First-principles data

## tetragonal Pt₂CoCr (P4/mmm)
DFT-r2SCAN results
fractional change in magnetic moment per fractional change in volume: 0.91
bulk modulus −V(∂P/∂V): 195 GPa

## monoclinic CaSr₄Ba₂ (C2/m)
DFT-r2SCAN results
fractional change in magnetic moment per fractional change in volume: 0.14
bulk modulus −V(∂P/∂V): 10.2 GPa

## Ba2SrAu (Cmcm)
DFT-r2SCAN results
fractional change in magnetic moment per fractional change in volume: -0.30

## rhombohedral TiZr₂MnS₆ (R3)
DFT-r2SCAN results
fractional change in magnetic moment per fractional change in volume: 0.61
bulk modulus −V(∂P/∂V): 81.2 GPa

## tetragonal ordered Zr₀.₅Ti₀.₅In (P4/mmm)
DFT-r2SCAN results
fractional change in magnetic moment per fractional change in volume: 1.83
bulk modulus −V(∂P/∂V): 96.9 GPa

## tetragonal AgYLaCa (P4mm)
DFT-r2SCAN results
fractional change in magnetic moment per fractional change in volume: 0.50
bulk modulus −V(∂P/∂V): 32.3 GPa

## tetragonal CuCoScSi₂ (I-4m2)
DFT-r2SCAN results
fractional change in magnetic moment per fractional change in volume: 1.16
bulk modulus −V(∂P/∂V): 139 GPa

## monoclinic CuMn₃P₄O₁₆ (Pm)
r²SCAN+U results
fractional change in magnetic moment per fractional change in volume: 0.25
bulk modulus −V(∂P/∂V): 64.5 GPa

## monoclinic RuNi₂ (C2/m)
DFT-r2SCAN results
fractional change in magnetic moment per fractional change in volume: 3.79
bulk modulus −V(∂P/∂V): 243 GPa

## orthorhombic CoMg₂ (Fddd)
DFT-r2SCAN results
fractional change in magnetic moment per fractional change in volume: 0.91
bulk modulus −V(∂P/∂V): 66.4 GPa

## cubic europium(II) titanate
DFT-r2SCAN results
fractional change in magnetic moment per fractional change in volume: 0.02
bulk modulus −V(∂P/∂V): 195 GPa
expt.: bulk modulus 180.9 GPa (cubic perovskite, powder, 300 K, high-pressure x-ray diffraction)

## monoclinic gadolinium disilicate (Gd₂Si₂O₇) (C2/m)
DFT-r2SCAN results
fractional change in magnetic moment per fractional change in volume: 0.01
bulk modulus −V(∂P/∂V): 137 GPa